{"formula": "indium bismuth sulfide InBiS2", "sg": "P-6m2", "xc": "GGA-PBEsol", "remark": "without LO-TO splitting", "highest Γ-point phonon frequency [cm-1]": 271}
{"formula": "Ag2CO3 (disilver carbonate)", "sg": "P2_1/m", "xc": "r²SCAN", "remark": "without LO-TO splitting", "highest Γ-point phonon frequency [cm-1]": 1515}
{"formula": "zirconium hafnium oxide ZrHfO4", "sg": "P-4m2", "case": "under an applied pressure of 12 GPa", "xc": "PET-OMAD-S (machine-learned potential)", "remark": "without LO-TO splitting", "highest Γ-point phonon frequency [cm-1]": 694}
{"formula": "NbTaCN", "sg": "P4/mmm", "xc": "GGA-PBE", "remark": "without LO-TO splitting", "highest Γ-point phonon frequency [cm-1]": 545}
{"formula": "WSeTe", "case": "ultrathin sheet", "xc": "rev-vdW-DF2", "remark": "without LO-TO splitting", "highest Γ-point phonon frequency [cm-1]": 274}
{"formula": "iron tin silicide Fe4SnSi3", "sg": "R3", "xc": "SevenNet-0 (machine-learned potential)", "remark": "without LO-TO splitting", "highest Γ-point phonon frequency [cm-1]": 368}
{"formula": "hexagonal diamond Si", "sg": "P63/mmc", "measured": "highest zone-centre phonon = 516 cm⁻¹ (4-layer polytype, powder, Raman at room temperature)", "xc": "PW91", "remark": "without LO-TO splitting", "highest Γ-point phonon frequency [cm-1]": 498}
{"formula": "silver tantalum niobium oxide Ag2TaNbO6", "sg": "C2", "xc": "MACE-MPA-0 (machine-learned potential)", "remark": "without LO-TO splitting", "highest Γ-point phonon frequency [cm-1]": 688}
{"formula": "CdZnTe2", "sg": "P-4m2", "case": "-1.5% uniaxial strain along [100]", "xc": "bond-order (force field)", "remark": "without LO-TO splitting", "highest Γ-point phonon frequency [cm-1]": 238}
{"formula": "NiB (nickel monoboride)", "sg": "Cmcm", "case": "ε_[001] = -1.5%, uniaxial", "xc": "GGA-PBEsol", "remark": "without LO-TO splitting", "highest Γ-point phonon frequency [cm-1]": 811}
{"formula": "TlSbO2", "sg": "P4mm", "case": "-0.75% biaxial strain parallel to (001)", "xc": "PBE+D3(BJ)", "remark": "without LO-TO splitting", "highest Γ-point phonon frequency [cm-1]": 467}
{"formula": "rock salt yttrium monoarsenide", "case": "ε_[001] = -0.75%, uniaxial", "xc": "GGA-PBE", "remark": "without LO-TO splitting", "highest Γ-point phonon frequency [cm-1]": 187}
{"formula": "GaB2As2Sb", "sg": "P3m1", "xc": "r²SCAN", "remark": "without LO-TO splitting", "highest Γ-point phonon frequency [cm-1]": 635}
{"formula": "CaF2-type cobalt disilicide", "case": "ε_[111] = +3%, uniaxial", "xc": "PET-OMat-S (machine-learned potential)", "remark": "without LO-TO splitting", "highest Γ-point phonon frequency [cm-1]": 339}
{"formula": "KScNb2O6", "sg": "Amm2", "xc": "MACE-MPA-0 (machine-learned potential)", "remark": "without LO-TO splitting", "highest Γ-point phonon frequency [cm-1]": 611}
{"formula": "BaSrPb2O6", "sg": "P4/mmm", "xc": "SevenNet-l3i5 (machine-learned potential)", "remark": "without LO-TO splitting", "highest Γ-point phonon frequency [cm-1]": 577}
{"formula": "sodium nickel palladium arsenide Na4NiPdAs4", "sg": "C2/m", "xc": "PET-OMat-S (machine-learned potential)", "remark": "without LO-TO splitting", "highest Γ-point phonon frequency [cm-1]": 315}
{"formula": "barium strontium tin oxide BaSr2Sn3O9", "sg": "P-3m1", "xc": "PET-OMat-S (machine-learned potential)", "remark": "without LO-TO splitting", "highest Γ-point phonon frequency [cm-1]": 747}
{"formula": "TaNi2", "sg": "I4/mmm", "case": "at 5 GPa", "xc": "GGA-PBE", "remark": "doubtful: differences from other cells or methods may come from unequal k-meshes, smearings or other settings; without LO-TO splitting", "highest Γ-point phonon frequency [cm-1]": 262}
{"formula": "tetragonal diplatinum silicide", "case": "+3.6% axial strain along [100] at fixed cross-section", "xc": "GGA-PBEsol", "remark": "without LO-TO splitting", "highest Γ-point phonon frequency [cm-1]": 322}
{"formula": "YCd3", "sg": "Fm-3m", "case": "at 2 GPa", "xc": "PET-OMat-S (machine-learned potential)", "remark": "without LO-TO splitting", "highest Γ-point phonon frequency [cm-1]": 157}
{"formula": "L12 Pd3Au", "sg": "Pm-3m", "case": "-2% biaxial strain in the (110) plane", "xc": "r²SCAN", "remark": "without LO-TO splitting", "highest Γ-point phonon frequency [cm-1]": 211}
{"formula": "GeSSe", "sg": "P3m1", "xc": "PET-MAD-S 1.6+D3(BJ) (machine-learned potential)", "remark": "without LO-TO splitting", "highest Γ-point phonon frequency [cm-1]": 364}
{"formula": "Cr3Si-type OsMo3", "case": "+2.4% biaxial strain parallel to (001)", "xc": "GGA-PBEsol", "remark": "without LO-TO splitting", "highest Γ-point phonon frequency [cm-1]": 276}